ordered SnS₀.₅Se₀.₅ (P4/mmm) (-1.6% uniaxial strain parallel to [100]) was studied in PBE, where its unit-cell parameter c equals 5.960 Å, its ρ equals 5.508 g/cm^3, its mean nearest-neighbour (NN) spacing equals 2.969 Å, its shortest center-to-vertex distance in the Sn coordination polyhedron equals 2.969 Å, its longest Sn bond length in the first coordination shell equals 2.980 Å and its mean lateral strain ε_lat equals 0.524 %.

Within rev-vdW-DF2, CuIn4GaS8 (F-43m) (+1% biaxial strain in the (111) plane) is found to have a D(E) averaged from about 0.4 eV below to about 0.4 eV above EF of 0.090 states/eV per atom.

VTaSe₅ (Pm) was studied in PBE+D3(BJ), where its shortest center-to-vertex distance in the V coordination polyhedron equals 2.207 Å and its longest V bond length in the first coordination shell equals 2.344 Å.

Within PBE, CrRe₂ (P3̄m1) (-1.2% (101̄0) biaxial strain) is found to have a D(E) averaged from about 0.2 eV below to about 0.2 eV above EF of 1.118 states/eV per atom, an E_strained − E_unstrained of 6.874 meV per atom and a ⟨σ∥⟩ (tension positive) of -6.422 GPa.

NaSi₂N₃ (Cmc2₁) (-2.4% [010] uniaxial strain, lateral dimensions fixed) was studied in GW (G₀W₀@PBE), where its calculated band gap Eg equals 6.3 eV.

rocksalt scandium(III) nitride (Fm3̄m) (-3% (001) biaxial strain) was studied in PBEsol (remark: without LO-TO splitting), where its highest-frequency Γ mode without LO–TO splitting equals 403 cm⁻¹. When ScN (Fm-3m) is measured, the highest zone-centre phonon is 340.7 cm⁻¹ (film, spectroscopic ellipsometry).

Pb3Hf3N8 (Imm2) was studied in HSE06, where its calculated minimum direct band gap equals 0.635 eV.

Within LDA, SnNiCoSi (P4mm) (remark: without LO-TO splitting) is found to have a highest-frequency Γ mode without LO–TO splitting of 352 cm⁻¹.

Within PBE+U, Li4SbNi3O8 (R-3m) is found to have a ΔHf of -1.8 eV/atom.

Within HSE06@PBE, alpha-trilithium antimonide is found to have a calculated minimum direct band gap of 2.464 eV. As measured, Li3Sb (Fm-3m) has a smallest direct gap of 3.1 eV (film, optical).

Within r2SCAN, ThS (thorium monosulphide) (Fm3̄m) is found to have a ρ of 9.361 g/cm^3, a mean nearest-neighbour (NN) spacing of 2.861 Å, a lattice constant a of 5.723 Å and a mean bond length between the S site and its 6 nearest neighbours of 2.861 Å. Measurements on ThS (Fm-3m) find a density of 9.56 g/cm³ (given as specific gravity) and a = 5.69 Å (B1).

Ti₃WO₈ (C2/m) (+2% (001) biaxial strain) was studied in TPSS (remark: doubtful: the result may owe much to the strain of another method's geometry), where its magnetization M equals 0.2 μB per atom.

Within WC, In₂S (diindium sulfide) (Pn3̄m) (remark: without LO-TO splitting) is found to have a highest-frequency Γ mode without LO–TO splitting of 134 cm⁻¹.

Cu₃SbS₃ (R3c) was studied in PBEsol, where its ρ equals 5.398 g/cm^3, its mean nearest-neighbour (NN) spacing equals 2.265 Å, its lattice constant a equals 10.41 Å, its unit-cell parameter c equals 8.038 Å and its mean bond length between the Cu site and its 3 nearest neighbours equals 2.241 Å. Measurements on Cu3SbS3 (skinnerite, P21/c) find a density of 5.1 g/cm³ (calculated from X-ray cell).

Within SevenNet-0 (machine-learned potential), CsCl-type AlIr is found to have a ΔHf of -1.0 eV/atom. Measurements on AlIr (Pm-3m) find a formation enthalpy of -185.5 kJ/mol (powder, direct synthesis calorimetry).

Within r2SCAN, Pb₂LaBa₃ (Immm) is found to have a volume of 44 Å^3/atom.